Computed values

According to LAK, triclinic Al₂Si₂S₃O₃ (P1, no. 1) has a volume of 14.5 Å³ per atom. At the r²SCAN+rVV10 level, trigonal Cd₄Mg₂Se₅Te (P3m1, no. 156) (under an applied pressure of 0.5 GPa) shows a volume of 28.4 Å³ per atom. According to HSE06, orthorhombic GaAl₃N₃P (Amm2, no. 38) (under an applied pressure of 10 GPa) has a volume of 12.0 Å³ per atom. According to r²SCAN, rhombohedral Ca₃La₂ (R3̄m, no. 166) (under an applied pressure of 6 GPa) has a volume of 33.0 Å³ per atom. At the MACE-MPA-0+D3(BJ) (machine-learned potential) level, tetragonal ordered CdSn₀.₅Ge₀.₅P₂ (I4̄, no. 82) ((100) in-plane biaxial strain of +1.2%) shows a volume of 24.1 Å³ per atom. At the BEEF-vdW level, TiAs2S6 (R3) shows a volume of 26.5 Å³ per atom. At the HSE06 level, rhombohedral bismuth sulfide (R3̄c, no. 167) (+1.6% axial strain in the [0001] direction) shows a volume of 28.0 Å³ per atom. When unstrained Bi2S3 (Pnma) is measured, the volume is 24.91 Å³/atom (diffraction). At the r²SCAN level, triclinic In₅GaAs₃PSb₂ (P1, no. 1) ((010) in-plane biaxial strain of +1.2%) shows a volume of 29.4 Å³ per atom.